Calculations on B-tantalum pentoxide (+2.25% (010) biaxial strain) with r2SCAN yield a volume of 12.3 Å³ per atom. Experiment gives unstrained Ta2O5 (Pmmm) a volume of 12.73 Å³/atom (diffraction).

With PBE, we obtain for InGa2As2P [P3m1] (remark: doubtful: the gap is so narrow that the bands may be crossed or inverted) a computed smallest direct gap of 0.143 eV.

With PBEsol, we obtain for a two-dimensional (2D) nanosheet of indium monosulfide (cell parameters taken from InSe) a mean distance to the nearest neighbour of 2.551 Å, a height between the outermost atoms of 4.986 Å and a mean distance from the S site to its 3 nearest neighbours of 2.551 Å.

Calculations on CaCu5-type LaCo5 [P6/mmm] with PBEsol yield a density of states within about 0.2 eV of the Fermi level of 1.651 states/eV per atom, a spin polarisation near the Fermi level of -80.43 % and a largest spin moment on one atom of 1.581 μB. Experimentally, it has an ordered moment of 1.76 μB (for Co, 293 K, time-of-flight neutron powder diffraction).

With r2SCAN, we obtain for Na4LiBr5 [I4/mmm] a volume of 25.3 Å³ per atom.

Calculations on MoAl5 [P6_322] with LAK yield a volume of 15.3 Å³ per atom. Experimentally, it has a volume of 15.43 Å³/atom (diffraction).

With LDA, we obtain for SbAlNP [R3m] an elastic constant C44 of 48.96 GPa.

Calculations on Ruddlesden-Popper Sr2ZrO4 (ε_[001] = -2.4%, uniaxial) with LDA (remark: doubtful) yield a mean electron effective mass of 0.50 electron masses.

Calculations on ordered Ba0.5Ca0.5HfO3 [Pmm2] with PBE yield a lowest optical phonon at the zone centre (negative if imaginary) of 71.30 cm⁻¹, a mean electronic relative permittivity of 4.412 and a long-wavelength refractive index (mean over directions) of 2.101.

With PBE, we obtain for alpha-NaS [P-62m] (at 0.5 GPa) a lattice constant a of 7.625 Å, a lattice constant c of 5.351 Å, a density of 2.035 g/cm³, a mean distance to the nearest neighbour of 2.514 Å, a shortest distance from S to its first shell of neighbours of 2.134 Å and a longest distance from S to its first shell of neighbours of 2.153 Å. Experiment gives NaS (α, Na2O2 type, P-62m) at ambient pressure a density of 2.01 g/cm³. Experiment gives NaS (P-62m) at ambient pressure a = 7.629, c = 5.394 Å (X-ray rotation and powder photographs).

With LDA, we obtain for WMo7 [P2/m] a density of states within about 0.2 eV of the Fermi level of 0.636 states/eV per atom.

With PET-OMAD-S (machine-learned potential), we obtain for ordered Hf0.75Ti0.25C [Pmmm] (+2% (001) biaxial strain) an energy relative to the unstrained cell of 14.38 meV/atom and a mean in-plane stress, positive in tension of 9.545 GPa.

With PBEsol, we obtain for a sheet of GeSnS2Se2 (+2.4% biaxial strain in its plane) an electron affinity of 5.71 eV.

With PBE, we obtain for Cs2CuAlI6 [P4/mmm] a density of 4.738 g/cm³, a mean distance to the nearest neighbour of 3.056 Å, a lattice constant a of 5.732 Å, a lattice constant c of 11.92 Å and a mean distance from the I site to its first shell of neighbours of 2.840 Å.

With LDA, we obtain for MnPdCo2 [P4mm] a density of states within about 0.2 eV of the Fermi level of 1.360 states/eV per atom, a spin polarisation near the Fermi level of -28.42 % and a largest spin moment on one atom of 3.375 μB.

Calculations on ordered Mg0.25Zn0.75O [Cm] (biaxially strained by +4.5% in the (001) plane, cell otherwise fixed) with rigid-ion Morse (force field) yield an energy relative to the unstrained cell of 40.54 meV/atom and a mean in-plane stress, positive in tension of 11.07 GPa.

With revPBE, we obtain for ordered Sc0.25Ga0.5Al0.25N [P-42m] a hole mass (harmonic mean over directions) of 1.681 m_e.

Calculations on ordered BeZnS0.5Te1.5 [Cm] (+2% (001) biaxial strain) with PW91 yield a computed band gap of 1.30 eV.

Calculations on ordered CdS0.5Te0.5 [R3m] (1 GPa) with PBEsol yield a change in volume of -1.932 %.

Calculations on TiPd5 [F-43m] with r2SCAN yield a computed band gap of 0.00 eV.

With PBEsol+D3(BJ), we obtain for Na2S [Pnma] a volume of 19.6 Å³ per atom. Measurements on Na2S (Fm-3m) find a volume of 23.39 Å³/atom (diffraction).

With PBEsol, we obtain for HfMoN2 [P-6m2] (at 12 GPa) a change in volume of -3.504 %.

Calculations on ReNi2Si [Fm-3m] with SevenNet-l3i5 (machine-learned potential) yield a formation energy of 0.13 eV per atom.

With HSE06+D3(BJ), we obtain for ordered In0.75Al0.25P [Amm2] a computed band gap of 1.78 eV. Experimentally, In0.75Al0.25P (alloy, P63mc) has a band gap of 2.05 eV (nanostructure, 300 K, cathodoluminescence).

Calculations on Ba2LaAg5S6 [C2/m] (+2.4% (001) biaxial strain) with HSE06@PBE yield a computed smallest direct gap of 2.635 eV.

Calculations on Co2CuAl3 [C2/m] (-1.2% (001) biaxial strain) with PBE yield a lattice constant a of 10.98 Å, a lattice constant b of 2.706 Å, a lattice constant c of 5.107 Å, a density of 5.787 g/cm³, a mean distance to the nearest neighbour of 2.474 Å and a shortest distance from Al to its first shell of neighbours of 2.449 Å.

Calculations on ordered Si0.5Ge0.5 [P6_3/mmc] with PBE yield a formation energy of 0.35 eV per atom.

Calculations on a two-dimensional (2D) nanosheet of Bi2Te2Se with PBE+D3(BJ) (remark: doubtful) yield an ionization potential of 5.91 eV.

With r2SCAN+rVV10, we obtain for Bi6Se2Te7 [C2/m] a computed smallest direct gap of 0.733 eV.

Calculations on Ni2AlSb [P4mm] (-3% (100) biaxial strain) with PBEsol yield a density of states within about 0.2 eV of the Fermi level of 0.411 states/eV per atom and a mean Fermi velocity of 4.667 10⁵ m/s.

With PET-OMat-S (machine-learned potential), we obtain for Li2Pt7Pd7 [C2] (+0.5% (001) biaxial strain) an energy relative to the unstrained cell of 0.675 meV/atom and a mean in-plane stress, positive in tension of 1.426 GPa.

With MACE-MPA-0 (machine-learned potential), we obtain for Re3MoO12 [Im-3m] a bulk modulus of 209 GPa.